Calculated properties

Calculations on Hg4SeTe3 [P3m1] with r2SCAN+D3(BJ) yield a mean atomic volume of 33.4 Å³/atom. Calculations on NiIr7 [Fm-3m, #225] with PET-OMat-S (machine-learned potential) yield a mean atomic volume of 14.2 Å³/atom. When NiCu2Zn (P4/mmm) is measured, the volume is 12.01 Å³/atom (diffraction). Calculations on NiCu2Zn [Fm-3m] with WC yield a mean atomic volume of 11.6 Å³/atom. Calculations on Hf3TiIn [Imm2, #44] with DFT (r2SCAN) yield a mean atomic volume of 21.1 Å³/atom.